First-principles data

Cu3Ir in #12; GGA-PBEsol; DOS near EF (about ±0.2 eV) 0.678 states/eV per atom; Fermi-surface average of vF 3.766 10⁵ m/s
B3Ta4 in #160; r²SCAN; DOS near EF (about ±0.2 eV) 0.490 states/eV per atom
fluorite TiO2 in Fm-3m; GFN1-xTB (tight binding); average volume per atom 9.0 Å^3/atom; vs measured: TiO2 (P42/mnm): volume 10.41 Å³/atom (diffraction)
In2LiRh in #225; rSCAN; average volume per atom 17.0 Å^3/atom
AgCuO in Cmme; GGA-PBEsol; average volume per atom 14.6 Å^3/atom
MoNb in #221; TPSS; DOS near EF (about ±0.2 eV) 0.577 states/eV per atom; Fermi-surface average of vF 8.459 10⁵ m/s
C3GeSi8 in #8, +2% strain applied along the [001] axis; PET-MAD-S 1.6 (machine-learned potential); average volume per atom 16.1 Å^3/atom
NbSeTe in P3m1, -3.6% biaxial strain in the (0001) plane, other dimensions held; PBE+D3(BJ); DOS near EF (about ±0.4 eV) 0.775 states/eV per atom; strain-induced change in total energy 34.72 meV per atom; average in-plane normal stress (+ tensile, − compressive) -7.068 GPa
Al2GaInN4 in #121, shear strain of +4.5% between the [100] and [001] directions; HSE06@PBE; computed min. direct gap 2.867 eV
NbO6Sr2Ti in #123; PW91 (remark: doubtful: it includes the strain energy of another functional's geometry); heat of formation -3.07 eV atom⁻¹
Sr3Ca3Au2Hg2 in Amm2, +2% biaxial strain in the (001) plane; GGA-PBEsol; longest Sr bond length in the first coordination shell 3.930 Å; relative change in the (001) interplanar spacing -1.895 %
theta-Al2Cu, at a pressure of 9 GPa; GGA-PBEsol; computed bandgap 0.00 eV; vs measured: Al2Cu (Al2Cu type, I4/mcm) at ambient pressure: band gap 0 eV (a metal, no gap)